Crystal; Space group; System; Method; Result; expt.
fluorite HfO2; -; -; mBJ; calculated band-gap energy 5.74 eV; HfO2 (phase not stated): band gap = 5.55 eV
vanadium silicide (VSi); Cmmm, orthorhombic; -; DFT-PBE; "DOS near E_F (about ±0.2 eV) 0.724 states/eV per atom; ⟨v_F⟩ 4.471 10⁵ m/s"; -
cubic perovskite PbSnO3; Pm-3m; -; DFT-PBE; volume 13.9 Å3/atom; PbSnO3 (Fd-3m): volume = 15.39 Å³/atom (diffraction)
CuTe2Cl; -; ultrathin sheet, +2.4% equibiaxial in-plane strain; PET-MAD-S 1.6+D3(BJ) (machine-learned potential); "strain energy E_s 4.592 meV/atom; avg. in-plane σ_2D (tension > 0) 0.576 N/m"; -